{"compound": "As₂La₄SeSn", "space_group": "No. 10", "method": "r2SCAN+rVV10", "computed electronic band gap Eg with SOC included [eV]": 0.00}
{"compound": "BaPtSn₂", "space_group": "No. 166", "method": "r2SCAN meta-GGA", "computed electronic band gap Eg with SOC included [eV]": 0.00}
{"compound": "Gd2PIBr", "space_group": "P3m1", "method": "r2SCAN+rVV10", "computed electronic band gap Eg with SOC included [eV]": 0.00}
{"compound": "CuSnTe₃Tl", "space_group": "No. 11", "method": "r2SCAN+rVV10", "computed electronic band gap Eg with SOC included [eV]": 0.00}
{"compound": "VW4Se10", "space_group": "R3m", "method": "r2SCAN+rVV10", "computed electronic band gap Eg with SOC included [eV]": 0.00}
{"compound": "CoSn₃Zr₅", "space_group": "No. 193", "method": "r2SCAN meta-GGA", "computed electronic band gap Eg with SOC included [eV]": 0.00}
{"compound": "Ni5Cu2Sn", "space_group": "I4/mmm", "method": "r2SCAN meta-GGA", "computed electronic band gap Eg with SOC included [eV]": 0.00}
{"compound": "Al₃PtV₁₂", "space_group": "No. 47", "method": "r2SCAN meta-GGA", "computed electronic band gap Eg with SOC included [eV]": 0.00}
{"compound": "AlIr₂LaZr", "space_group": "No. 119", "method": "r2SCAN meta-GGA", "computed electronic band gap Eg with SOC included [eV]": 0.00}
{"compound": "Au₁₀CaPt₂", "space_group": "No. 69", "method": "r2SCAN meta-GGA", "computed electronic band gap Eg with SOC included [eV]": 0.00}
{"compound": "CaIr₂O₆", "space_group": "No. 62", "method": "r2SCAN meta-GGA", "computed electronic band gap Eg with SOC included [eV]": 0.00}
{"compound": "La₃Sc₂Sn₃", "space_group": "No. 193", "method": "r2SCAN meta-GGA", "computed electronic band gap Eg with SOC included [eV]": 0.00}
{"compound": "N₆Sc₃TaZr₂", "space_group": "No. 12", "method": "HSE06 hybrid DFT", "computed electronic band gap Eg with SOC included [eV]": 0.00}
{"compound": "MgSb₂Zr", "space_group": "No. 44", "method": "HSE06 hybrid DFT", "computed electronic band gap Eg with SOC included [eV]": 0.00}
{"compound": "Ba2InSn2", "space_group": "C2/m", "method": "HSE06 hybrid DFT", "computed electronic band gap Eg with SOC included [eV]": 0.00}
{"compound": "FeIrP₂Sr", "space_group": "No. 119", "method": "r2SCAN meta-GGA", "computed electronic band gap Eg with SOC included [eV]": 0.00}
{"compound": "N₆Ta₅", "space_group": "No. 193", "method": "HSE06 hybrid DFT", "computed electronic band gap Eg with SOC included [eV]": 0.00}
{"compound": "LaO₁₂Sr₃V₃", "space_group": "No. 8", "method": "HSE06 hybrid DFT", "computed electronic band gap Eg with SOC included [eV]": 5.00}
{"compound": "AuIr₂Ta₂", "space_group": "No. 127", "method": "r2SCAN meta-GGA", "computed electronic band gap Eg with SOC included [eV]": 0.00}
{"compound": "Pt₂Sc₄Sn", "space_group": "No. 194", "method": "r2SCAN meta-GGA", "computed electronic band gap Eg with SOC included [eV]": 0.00}
{"compound": "CmCr2B6", "space_group": "Immm", "method": "r2SCAN meta-GGA", "computed electronic band gap Eg with SOC included [eV]": 0.00}
{"compound": "AuNi₂Sn", "space_group": "No. 225", "method": "r2SCAN meta-GGA", "computed electronic band gap Eg with SOC included [eV]": 0.00}
{"compound": "Ce₂Re₃Si₅", "space_group": "No. 128", "method": "r2SCAN meta-GGA", "computed electronic band gap Eg with SOC included [eV]": 0.00, "experimental value": "band gap = 0 eV (a metal, no gap)"}
{"compound": "La2NiPt3P4", "space_group": "P-4m2", "method": "HSE06 hybrid DFT", "computed electronic band gap Eg with SOC included [eV]": 0.00}